Q: What does PBEsol give for TiHfGaAl (space group Pmmm)?
A: The lowest zone-centre optic mode frequency (negative when imaginary) is 137.1 cm⁻¹.

Q: What does GW (G0W0 from LDA) give for cubic AlN (space group Fm-3m) (-2% biaxial strain parallel to (110))?
A: The computed minimum direct band gap is 7.745 eV.
Experiment gives AlN (F-43m) a smallest direct gap of 5.93 eV (film, spectroscopic ellipsometry).

Task: estimate the PET-MAD-S 1.6 (machine-learned potential) result for cubic PbF3 (space group Fm-3m).
Answer: enthalpy of formation -2.30 eV atom⁻¹

Q: What does PBEsol give for cubic YScCdAg (space group F-43m) (remark: without LO-TO splitting)?
A: The highest optical phonon frequency at Γ is 169 cm⁻¹.

Task: estimate the AM05 result for Sc2RuGa (space group P4/mmm) (at 1.5 GPa).
Answer: average volume per atom 16.9 Å^3/atom

Task: estimate the r2SCAN result for monoclinic SnGeSi8 (space group Cm).
Answer: enthalpy of formation 0.05 eV atom⁻¹

Q: What does PBEsol give for hexagonal RbYS2 (space group P6_3/mmc)?
A: The ε(0) is 11.8.

Task: estimate the PBEsol result for Mg6SO3Se2 (space group P1) (+1% biaxial strain in the (100) plane).
Answer: ε(0) 9.0

Q: What does vdW-DF-cx give for Co2RhNi3Mg6 (space group Immm)?
A: The average volume per atom is 13.8 Å^3/atom.

Q: What does PBEsol give for rhombohedral Pb5Se4Te (space group R-3m) (under 6 GPa)?
A: The computed bandgap is 0.00 eV.

Task: estimate the MS2 result for rhombohedral AlBNAs (space group R3m) (-2% biaxial strain parallel to (11-20)).
Answer: average volume per atom 11.9 Å^3/atom

Task: estimate the r2SCAN result for cubic RhSn2 (space group Fm-3m) (-1% biaxial strain parallel to (001)).
Answer: calculated density 8.921 g/cm³, average nearest-neighbor distance 2.740 Å, minimum first-shell distance around Sn 2.740 Å, longest Sn bond length in the first coordination shell 2.740 Å and lattice strain Δd/d_0 of the (001) planes 1.154 %
When unstrained RhSn2 (CoGe2 type) is measured, the density is 9.39 g/cm³ (low-temperature form).

Q: What does HLE17 give for ZnAl2SnN4 (space group I-4)?
A: The computed minimum direct band gap is 2.273 eV.

Q: What does MACE-MPA-0 (machine-learned potential) give for orthorhombic YCuC2 (space group Amm2)?
A: The G_Hill is 69.46 GPa, the aggregate Young's modulus Y (VRH) is 178.1 GPa, the ν_H is 0.282, the longitudinal sound velocity v_l (polycrystalline) is 6.261 km/s, the speed of sound (shear waves, polycrystal) is 3.449 km/s and the Debye characteristic temperature from elastic data is 492.5 K.

Task: estimate the PET-OMat-S (machine-learned potential) result for orthorhombic YLaSi2 (space group Amm2).
Answer: lowest zone-centre optic mode frequency (negative when imaginary) 129.9 cm⁻¹

Task: estimate the N12 result for trigonal MgTlBiCl6 (space group P312) (-1.2% biaxial strain parallel to (11-20)).
Answer: average high-frequency dielectric constant 3.309 and n_∞ (orientational average) 1.819

Task: estimate the AM05 result for orthorhombic Ti3W3Si4 (space group Amm2) (remark: doubtful: it includes the strain energy of another functional's geometry).
Answer: enthalpy of formation -0.61 eV atom⁻¹

Q: What does HISS give for rhombohedral MnFe2Co (space group R-3m)?
A: The computed bandgap is 0.00 eV.

Q: What does PET-OMAD-S (machine-learned potential) give for monoclinic InAl2P2Sb (space group Cm)?
A: The enthalpy of formation is -0.30 eV atom⁻¹.

Q: What does PBEsol give for rhombohedral Pb5SeTe4 (space group R-3m)?
A: The G_Hill is 27.62 GPa, the aggregate Young's modulus Y (VRH) is 69.15 GPa, the elastic modulus C11 is 82.04 GPa, the elastic modulus C12 is 21.47 GPa and the elastic modulus C13 is 36.20 GPa.

Task: estimate the LDA result for tetragonal PbTe3 (space group P4/mmm) (lattice fixed to that of SnTe3) (remark: without LO-TO splitting).
Answer: highest optical phonon frequency at Γ 149 cm⁻¹

Task: estimate the PBEsol result for Sr2PdIn3 (space group Cm).
Answer: lowest zone-centre optic mode frequency (negative when imaginary) 68.19 cm⁻¹, electron-phonon coupling parameter 0.271 and mean free path of electrons at 300 K 11.03 nm

Q: What does MACE-MPA-0 (machine-learned potential) give for Pd9InSb2 (space group P-3m1)?
A: The average volume per atom is 16.7 Å^3/atom.

Task: estimate the rVV10 result for fluorite-type SrCl2 (space group Fm-3m) (-0.8% uniaxial strain along [110]).
Answer: average volume per atom 28.3 Å^3/atom
In the lab, unstrained SrCl2 (Fm-3m) shows a volume of 28.23 Å³/atom (diffraction).

Task: estimate the WC result for MgCd3O4 (space group Cmmm).
Answer: average volume per atom 12.3 Å^3/atom

Q: What does r²SCAN+SOC give for Cr3Si-type Nb3Rh?
A: The DOS within ~0.2 eV of E_F is 0.658 states/eV per atom.

Q: What does MACE-MPA-0 (machine-learned potential) give for rhombohedral Ca3Sc4O9 (space group R3)?
A: The G_Hill is 54.75 GPa, the aggregate Young's modulus Y (VRH) is 143.4 GPa, the elastic modulus C11 is 225.2 GPa, the elastic modulus C12 is 97.19 GPa, the elastic modulus C13 is 52.83 GPa and the elastic modulus C33 is 276.2 GPa.

Q: What does r2SCAN give for TiAlTa2C4 (space group P2/m)?
A: The computed bandgap is 0.00 eV.

Q: What does r2SCAN give for rhombohedral Ti2Ni2GeSi (space group R3m) (remark: without LO-TO splitting)?
A: The highest optical phonon frequency at Γ is 349 cm⁻¹.

Q: What does HSE06 give for orthorhombic Sr2Ga3Ge (space group Pmm2)?
A: The lowest zone-centre optic mode frequency (negative when imaginary) is 56.23 cm⁻¹.

Q: What does r2SCAN give for hexagonal CaCuP (space group P6_3/mmc)?
A: The average volume per atom is 18.4 Å^3/atom.

Task: estimate the PBEsol result for monoclinic Cu4ZnAl (space group C2/m) (+1.5% biaxial strain parallel to (100)).
Answer: DOS within ~0.2 eV of E_F 0.274 states/eV per atom, strain-induced change in total energy 3.721 meV per atom and mean biaxial stress (tension positive) 3.240 GPa